Experimentally, Ca5(PO4)3F (P63/m) has a volume of 12.52 Å³/atom (diffraction). vdW-DF2 predicts that Ca5(PO4)3F in P63/m has a cell volume per atom of 13 A^3/atom.
Measurements on NbIr (P4/mmm) find a = 2.848, c = 3.863 Å (diffraction). BEEF-vdW predicts that CuAu-type NbIr has a unit-cell parameter a of 2.879 Å and a cell parameter along the c axis of 3.899 Å.
PBEsol with ACBN0's U's gives SrZrO3 in Pnma (on the r2SCAN structure) a calculated Eg of 5.6 eV.
Measurements on BP (F-43m) find a zone-centre TO phonon of 799 cm⁻¹ (zincblende, 298 K, Raman scattering). DFT (r2SCAN) gives zinc blende BP an ωTO(Γ) of 819 cm⁻¹.
DFT (PBEsol) gives brown phase BaNd2CuO5 an electronic dielectric constant of 5.75.
hybrid DFT (HSE06) predicts that Na2Be4(B2O5)(BO3)2 in P1, triclinic (structure relaxed at the r²SCAN level) has a calculated Eg of 6.9 eV.
Measurements on ZrO2 (P21/c) find a shear modulus of 96.3 GPa (monoclinic, polycrystal, 298 K), a Young's modulus of 240 GPa (monoclinic, ceramic) and a Poisson's ratio of 0.3 (monoclinic, ceramic). vdW-DF2 predicts that monoclinic ZrO2 in P21/c has an effective isotropic shear modulus μ of 80.4 GPa, an E (polycrystalline average) of 210 GPa, an isotropic Poisson's ratio of 0.305, an elastic stiffness constant C11 of 306 GPa, an elastic stiffness constant C12 of 142 GPa and an elastic stiffness constant C13 of 96.2 GPa.
Measurements on BaMgF4 (Cmc21) find a bulk modulus of 60.65 GPa (orthorhombic, 293 K, adiabatic, Hill average of single-crystal constants, ultrasonic pulse). BLYP, Reuss's bound, as under hydrostatic pressure predicts that BaMgF4 in Cmc21 has a K0 of 53 GPa.
When Rh2MnSn (Fm-3m) is measured, the saturation moment per atom is 0.775 μB (L2_1). OFR2 gives Heusler Rh2MnSn (remark: in its own antiferromagnetic order) a magnetic moment per atom of 0.0 μ_B/atom.
Measurements on Be4Si2O7(OH)2 (Cmc21) find a volume of 8.94 Å³/atom (diffraction). HSE06+D3 predicts that Be4Si2O7(OH)2 in Cmc21 has a cell volume per atom of 9 A^3/atom.
In experiments on Na2B4O7 (P-1), the volume is 11.34 Å³/atom (298 K, diffraction). hybrid DFT (HSE06) predicts that alpha-Na2B4O7 in P-1 has a cell volume per atom of 11 A^3/atom.
BEEF-vdW gives β-pyrochlore CsOs2O6 a ΔEf of -1.2 eV atom⁻¹.
Measurements on InI (Cmcm) find a formation enthalpy of -0.6027 eV/atom (298 K). r²SCAN+D3 predicts that InI in Cmcm has a ΔEf of -0.5 eV atom⁻¹.
In the lab, Ni2MnSn (Fm-3m) shows a formation enthalpy of -119 kJ/mol (give or take 0.03, by high-temperature direct reaction calorimetry). DFT (r2SCAN) predicts that Heusler Ni2MnSn has a ΔEf of -0.2 eV atom⁻¹.
Experiment gives KClO3 (P21/m) a formation enthalpy of -397.73 kJ/mol (298.15 K). DFT (PBEsol) predicts that monoclinic KClO3 in P21/m, monoclinic has a ΔEf of -0.8 eV atom⁻¹.
BLYP predicts that Ni2P in P-62m has a magnetic moment per atom of 0.0 μ_B/atom.